Formation energy: calculated and measured

### CaCu5-type ThNi5
| source | value | notes |
|---|---|---|
| DFT (PBEsol) | -0.408 eV/atom | calculated |
| DFT (r2SCAN) | -0.363 eV/atom | calculated |
| DFT (PBE) | -0.409 eV/atom | calculated |
| expt. | -208.8 kJ/mol, or -0.3607 eV/atom | formation enthalpy, high-temperature direct synthesis calorimetry |

### PbBi6Te10 (R-3m)
| source | value | notes |
|---|---|---|
| DFT-LDA | -0.249 eV/atom | calculated |
| r2SCAN+rVV10 | -0.296 eV/atom | calculated |
| HSE06+D3 | -0.279 eV/atom | calculated |
| expt. | -333 kJ/mol, or -0.203 eV/atom | formation enthalpy, 298 K |

### cuprite (Cu2O)
| source | value | notes |
|---|---|---|
| hybrid DFT (HSE06) | -0.495 eV/atom | calculated |
| DFT-LDA | -0.507 eV/atom | calculated |
| DFT (PBE) | -0.393 eV/atom | calculated |
| expt. | -168.6 kJ/mol, or -0.5825 eV/atom | formation enthalpy, cuprite, 298 K |

### zinc-blende GaSb (F-43m)
| source | value | notes |
|---|---|---|
| DFT (r2SCAN) | -0.235 eV/atom | calculated |
| DFT (PBEsol) | -0.122 eV/atom | calculated |
| PBE0 | -0.271 eV/atom | calculated |
| expt. | -41.84 kJ/mol, or -0.2168 eV/atom | formation enthalpy, 298 K |
| expt. | -41.86 kJ/mol, or -0.2169 eV/atom | formation enthalpy, 298 K |
| expt. | -41.8 kJ/mol, or -0.217 eV/atom | formation enthalpy, 298 K |
| expt. | -42 kJ/mol, or -0.22 eV/atom | formation enthalpy, 298 K, thermochemical tables |

### KAg(CN)2 (P-31c)
| source | value | notes |
|---|---|---|
| DFT (r2SCAN) | -0.05 eV/atom | calculated |
| hybrid DFT (HSE06) | -0.011 eV/atom | calculated |
| expt. | -16.3 kJ/mol, or -0.0282 eV/atom | formation enthalpy, 298.15 K |
| expt. | -16 kJ/mol, or -0.0276 eV/atom | formation enthalpy |

### MnSn2 (I4/mcm)
| source | value | notes |
|---|---|---|
| PBE0 | 0.038 eV/atom | calculated |
| BLYP | 0.235 eV/atom | calculated |
| DFT-LDA | 0.043 eV/atom | calculated |
| expt. | -27.4 kJ/mol, or -0.0947 eV/atom | formation enthalpy, tetragonal, 298 K |

### β-PbO2 (P42/mnm)
| source | value | notes |
|---|---|---|
| DFT (r2SCAN) | -0.964 eV/atom | calculated |
| hybrid DFT (HSE06) | -0.747 eV/atom | calculated |
| PBE0 | -0.77 eV/atom | calculated |
| expt. | -277 kJ/mol, or -0.957 eV/atom | formation enthalpy, rutile, 298 K |
| expt. | -277.4 kJ/mol, or -0.9584 eV/atom | formation enthalpy, tetragonal, 298 K |

### XeF2 (I4/mmm)
| source | value | notes |
|---|---|---|
| r2SCAN+D4 | -0.653 eV/atom | calculated |
| DFT-LDA | -0.848 eV/atom | calculated |
| rVV10 | -0.692 eV/atom | calculated |
| expt. | -162.8 kJ/mol, or -0.5624 eV/atom | formation enthalpy, solid, 298.15 K |
| expt. | -164 kJ/mol, or -0.5666 eV/atom | formation enthalpy, solid, 298 K |

### UO2Cl2·H2O (P21/m)
| source | value | notes |
|---|---|---|
| r2SCAN+rVV10 | -2.05 eV/atom | calculated |
| expt. | -381.8 kcal/mol for UO2Cl2(H2O), or -2.07 eV/atom | formation enthalpy, 298 K |

### Pb3O2(CO3) (Pnma)
| source | value | notes |
|---|---|---|
| r2SCAN+rVV10 | -1.42 eV/atom | calculated |
| DFT (r2SCAN) | -1.386 eV/atom | calculated |
| expt. | -273 kcal/mol, or -1.32 eV/atom | formation enthalpy, 298 K |
| expt. | -1142 kJ/mol, or -1.315 eV/atom | formation enthalpy, 298 K |

### WOCl4 (I4)
| source | value | notes |
|---|---|---|
| hybrid DFT (HSE06) | -1.221 eV/atom | calculated |
| DFT (PBE) | -1.253 eV/atom | calculated |
| PBE0 | -1.222 eV/atom | calculated |
| expt. | -671.1 kJ/mol, or -1.159 eV/atom | formation enthalpy, 298.15 K |
| expt. | -671 kJ/mol, or -1.16 eV/atom | formation enthalpy, 298 K |
| expt. | -671.11 kJ/mol, or -1.1593 eV/atom | formation enthalpy, single crystal, 298.15 K, solution calorimetry |
| expt. | -689 kJ/mol, or -1.19 eV/atom | formation enthalpy, tetragonal |

### ε-Ti2N (P42/mnm)
| source | value | notes |
|---|---|---|
| DFT-LDA | -1.649 eV/atom | calculated |
| hybrid DFT (HSE06) | -1.429 eV/atom | calculated |
| DFT (PBE) | -1.332 eV/atom | calculated |
| expt. | -397.4 kJ/mol, or -1.373 eV/atom | formation enthalpy, handbook value quoted as experimental |

### kagome CoSn
| source | value | notes |
|---|---|---|
| DFT (PBE) | -0.085 eV/atom | calculated |
| DFT (r2SCAN) | 0.052 eV/atom | calculated |
| DFT (PBEsol) | -0.151 eV/atom | calculated |
| expt. | -30.1 kJ/mol, or -0.156 eV/atom | formation enthalpy, 298 K |
| expt. | -7 kcal/mol, or -0.152 eV/atom | formation enthalpy, 298 K |

### fluorite-type PbF2
| source | value | notes |
|---|---|---|
| PBE0 | -2.418 eV/atom | calculated |
| hybrid DFT (HSE06) | -2.395 eV/atom | calculated |
| DFT (PBE) | -2.369 eV/atom | calculated |
| expt. | -675.99 kJ/mol, or -2.3354 eV/atom | formation enthalpy, β, 298.15 K |
| expt. | -675.99 kJ/mol, or -2.3354 eV/atom | formation enthalpy, beta, 298.15 K |

### D022 VAl3
| source | value | notes |
|---|---|---|
| DFT (PBE) | -0.288 eV/atom | calculated |
| r2SCAN+rVV10 | -0.332 eV/atom | calculated |
| DFT-LDA | -0.292 eV/atom | calculated |
| expt. | -111 kJ/mol, or -0.288 eV per atom | formation enthalpy, at 298 K, by calorimetry |

### L12 FePt3 (Pm-3m)
| source | value | notes |
|---|---|---|
| DFT-LDA | -0.13 eV/atom | calculated |
| hybrid DFT (HSE06) | -0.442 eV/atom | calculated |
| DFT (PBE) | -0.216 eV/atom | calculated |
| expt. | -82.78 kJ/mol, or -0.2145 eV/atom | formation enthalpy, high-temperature direct synthesis calorimetry |
| expt. | -82.6 kJ/mol, or -0.214 eV per atom | formation enthalpy, give or take 0.024 |